## vacancy-ordered double perovskite cesium hafnium iodide, (110) biaxial strain, ε = +2%
PBEsol results
calculated band-gap energy: 2.02 eV

## In2GeSiO7 (Cm)
HSE06@PBE results
calculated band-gap energy: 4.23 eV

## magnesium germanium nitride (#166), uniaxial strain ε = -1.6% along [0001]
GLLB-SC results
calculated band-gap energy: 4.12 eV
observed: MgGeN2 (Pna21): band gap = 4.28 eV (film, optical transmittance)

## SnGeSeTe (#6), uniaxial strain ε = +0.8% along [010]
HSE06@PBE results
calculated band-gap energy: 0.65 eV

## TaNb6N7 (P-6m2)
PBEsol results
calculated band-gap energy: 0.00 eV

## MgZnO2 (R3m)
GW (G₀W₀@PBE) results
calculated band-gap energy: 3.37 eV
observed: Mg0.5Zn0.5O (alloy): band gap = 4.5 eV (film, metastable solid solution)

## lead(II) oxide, 2D form, uniaxial strain of +2.4% in the sheet plane, transverse to the shortest primitive vector, no Poisson relaxation
HSE03 results
calculated band-gap energy: 3.55 eV

## Ca₃La₃Sn₂ (#47)
PBEsol results
calculated band-gap energy: 0.00 eV

## InGaAs₂ (#156)
r²SCANh results
calculated band-gap energy: 0.78 eV
observed: Ga0.5In0.5As (alloy, F-43m): band gap = 0.75 eV

## WP2 (Pa-3)
optB86b-vdW results
calculated band-gap energy: 0.00 eV
observed: WP2 (Cmc21): band gap = 0 eV (a metal, no gap)

## InAlAsN (#25), (001) biaxial strain, ε = -0.75%
PBE+D3 results
calculated band-gap energy: 0.00 eV

## Cu₂InGaO₄ (#164), (0001) biaxial strain, ε = +1.2%
PBE results
calculated band-gap energy: 0.30 eV

## PbZnO₂ (#99)
r²SCAN+rVV10 results
calculated band-gap energy: 1.74 eV

## vanadium oxytrifluoride (#30)
HSEsol results
calculated band-gap energy: 3.49 eV

## HfZrSe₄ (#115)
PBE0+D3(BJ)-ATM results
calculated band-gap energy: 1.67 eV

## TlO₄Cl (#216), (001) biaxial strain, ε∥ = +3%, ε⊥ = 0
PBE results
calculated band-gap energy: 4.42 eV